tetragonal ScAuAg in #123 by TM -> mean atomic volume 18.1 Å³/atom
InSe in I4/mmm, +1% biaxial strain in the (001) plane by DFT (PBEsol) -> mean atomic volume 24.7 Å³/atom
Mg2TiAu2Ga2 in R-3m by PET-MAD-S 1.6 (machine-learned potential) -> mean atomic volume 17.8 Å³/atom
orthorhombic Pt2CoPdNi4Si4 in #42 by DFT (PBEsol) -> mean atomic volume 12.1 Å³/atom
trigonal Pt2Ni3Pb4 in #156, at 3 gigapascals by hybrid DFT (HSE06) -> mean atomic volume 18.4 Å³/atom
monoclinic Sr2ZnO2Cl2 in #12 by rev-vdW-DF2 -> mean atomic volume 20.3 Å³/atom
monoclinic Ga2SeS in #11 by HSE06+D3 -> mean atomic volume 23.9 Å³/atom
tetragonal YScTe in #129 by DFT (PBEsol) -> mean atomic volume 24.1 Å³/atom
tetragonal TiCo4Ir3 in #139, at 9 gigapascals by DFT (r2SCAN) (remark: doubtful) -> mean atomic volume 12.6 Å³/atom
cubic MoCu12 in #204 by PET-OMat-S (machine-learned potential) -> mean atomic volume 12.8 Å³/atom
orthorhombic Cu2ZnGeSTe3 in #38 by DFT (PBEsol) -> mean atomic volume 24.4 Å³/atom
L12 Ni3Ge, at 9 gigapascals by PET-OMat-S (machine-learned potential) -> mean atomic volume 10.9 Å³/atom
BiSbTe2Se2 in Cm, at 1.5 GPa by PET-OMAD-S (machine-learned potential) -> mean atomic volume 27.7 Å³/atom
AgCNS in C2/c by DFT (PBEsol) -> mean atomic volume 17.3 Å³/atom; vs expt.: volume = 18.00 Å³/atom (293 K, diffraction)
W2Mo2CrN5 in P3m1, at 15 GPa by MACE-MPA-0 (machine-learned potential) -> mean atomic volume 9.4 Å³/atom
trigonal SrAg2SeTe in #156, (10-10) in-plane biaxial strain of -1.5% by DFT (r2SCAN) -> mean atomic volume 26.7 Å³/atom